Simulation summary

Calculations on the Ti-Ta-Co compound Ti4TaCo5 (P4/mmm) with r²SCAN yield a formation energy per atom of -0.39 eV/atom.
Calculations on the (110) surface of Nb8Ge (Fmmm) (8.3 Å film) with MS-B86bl yield a D(E) averaged from about 0.2 eV below to about 0.2 eV above EF of 0.954 states/eV per atom.
With r²SCAN, we obtain for Mg2CdZn5O8 (P3m1) a unit cell dimension a of 3.277 angstrom and a lattice parameter c of 21.18 angstrom.
With HSE, we obtain for a (110) slab of strontium orthostannate (Sr2SnO4) (Cmce) (t_film = 10.4 Å) a computed electronic band gap of 3.79 eV. In the lab, bulk Sr2SnO4 (Cmce) shows an optical gap of 4.6 eV (roughly, at an unstated temperature, by optical absorption).